Calculated properties

Task: estimate the r²SCAN result for elpasolite AlF6K2Na.
Answer: computed minimum direct band gap 8.111 eV

Q: What does r²SCAN give for In3N2P (space group P3m1)?
A: The density of states within about 0.2 eV of the Fermi energy is 0.099 states/eV per atom, the orientation-averaged ρλ product is 79.37 10⁻¹⁶ Ω m² and the product of resistivity and electron mean free path in the ab plane is 66.09 10⁻¹⁶ Ω m².

Q: What does r2SCAN+rVV10 give for rock-salt BrK (space group Fm-3m, no. 225)?
A: The average volume per atom is 35.0 Å^3/atom.
In experiments on it, the volume is 35.69 Å³/atom (diffraction).

Q: What does GGA-PBEsol give for zircon-type AsO4Sc?
A: The isotropic shear modulus μ (Hill approximation) is 71.97 GPa, the Hill Young's modulus E_H is 187.2 GPa, the elastic stiffness constant C11 is 255.8 GPa, the elastic stiffness constant C12 is 60.00 GPa and the elastic stiffness constant C13 is 114.5 GPa.